Computed values

Compound & Symmetry & Case & Method & Remark & net spin moment [μB per atom] & observed \\
\hline
rhombohedral InO$_{6}$Ti$_{3}$ & R3 & - & PBE+rVV10L & - & 0.3 & - \\
NiFe7N2 & P4/mmm & - & PBE & - & 1.8 & - \\
Co3Fe & Pm-3m & (111) surface, 4.0 Å film & PBE & - & 1.9 & - \\
orthorhombic C$_{6}$Cr$_{3}$NbTa$_{2}$ & Pmmm & - & rSCAN & - & 0.4 & - \\
monoclinic Fe$_{4}$Ni(100) surface & C2/m & 5.7 Å slab & PBEsol & - & 2.3 & - \\
rhombohedral CoPd(11$\bar{2}$0) surface & R$\bar{3}$m & 6.7 Å slab & LDA & - & 1.1 & - \\
trigonal Se$_{2}$V & P$\bar{3}$m1 & - & vdW-DF-cx & - & 0.1 & - \\
monoclinic FeNi(001) surface & C2/m & 12.8 Å slab & vdW-DF-C09 & - & 1.7 & - \\
Mn3Au3Sn2 & Amm2 & - & PBE & - & 1.4 & - \\
PtNi3 & C2/m & - & optB88-vdW & - & 0.6 & Ni0.75Pt0.25 (alloy): saturation moment per atom = 0.44 μB \\
Ni & Fm-3m & (111) surface, 12.2 Å film & PBE & doubtful & 0.6 & - \\
cubic Fe$_{3}$Si(110) surface & Fm$\bar{3}$m & 4.0 Å slab & r²SCAN & - & 2.0 & - \\
WCo2 & Fd-3m & - & r²SCAN & - & 1.3 & - \\
tetragonal Ba$_{2}$O$_{6}$TiV & P4/mmm & - & PBE & doubtful: the smearing may have much effect on the result & 0.1 & - \\
rhombohedral MnPSe$_{3}$ & R$\bar{3}$ & atomically thin sheet, thickness of 2 layers & RPBE & not the ground state & 0.9 & - \\
hexagonal FeTe(11$\bar{2}$0) surface & - & 6.0 Å slab & LDA & - & 0.8 & - \\
L10 FePd & P4/mmm & - & r²SCAN & - & 1.7 & FePd (disordered fcc, Fm-3m): saturation moment per atom = 1.5 μB (298 K, atomically disordered) \\
L11 NiCu & R-3m & (11-20) surface, 6.2 Å film & PBEsol & doubtful & 0.0 & - \\
monoclinic NiPd(100) surface & C2/m & 8.5 Å slab & PBEsol & - & 0.5 & - \\
rhombohedral FeNaO$_{2}$(11$\bar{2}$0) surface & R$\bar{3}$m & 7.1 Å slab & r²SCAN & - & 1.1 & - \\
Cu2Sb-type MnAlGe & P4/nmm & - & r²SCAN & - & 0.7 & net moment = 0.567 μB/atom (extrapolated to 0 K, by magnetisation measurements, on a single crystal) \\
cubic Co & Fm$\bar{3}$m & - & LDA & - & 1.6 & saturation moment per atom = 1.75 μB (fcc, 0 K) \\
tetragonal O$_{4}$TaV & I4$_{1}$md & - & PBEsol & - & 0.3 & - \\
rhombohedral C$_{2}$CrTa(10$\bar{1}$0) surface & R$\bar{3}$m & 3.6 Å slab & PW91 & - & 0.3 & - \\